Simulation summary

At the SCAN level, C5H12Se4 in I-4 (remark: doubtful) shows a direction-averaged hole mass mh (harmonic mean) of 4.212 m0.
According to PBEsol+D3, Ba2BiSb3Se8 in Cm, monoclinic has a direction-averaged hole mass mh (harmonic mean) of 0.548 m0.
According to DFT (PBEsol), Ag2CdHfSSe3 in Amm2, orthorhombic has a direction-averaged hole mass mh (harmonic mean) of 0.384 m0.
According to PBEsol+D3, MgHgTe2 in Pmn21 (+0.75% uniaxial strain along [010]) has a direction-averaged hole mass mh (harmonic mean) of 0.179 m0.
According to rVV10, urea (CH4N2O) in P-421m (at 2 GPa) has a direction-averaged hole mass mh (harmonic mean) of 4.460 m0.
According to r²SCAN+D3(BJ), CdTe in P-3m1, trigonal has a direction-averaged hole mass mh (harmonic mean) of 0.643 m0, a shear modulus (VRH average) of 9.90 GPa, a VRH Young's modulus of 25.92 GPa, an elastic constant C11 of 52.63 GPa and an elastic constant C12 of 22.75 GPa. As measured, CdTe (F-43m) has a hole mass of 0.72 mₑ (of the heavy hole) and a shear modulus of 13.9 GPa (polycrystal). As measured, CdTe (cubic, F-43m) has a Young's modulus of 36.52 GPa.
At the PBEsol+D3 level, C4H15B11Br6Si in P-1 (remark: doubtful) shows a direction-averaged hole mass mh (harmonic mean) of 2.637 m0.
According to GAM, AuC2N3 in Cmcm (remark: doubtful) has a direction-averaged hole mass mh (harmonic mean) of 0.877 m0.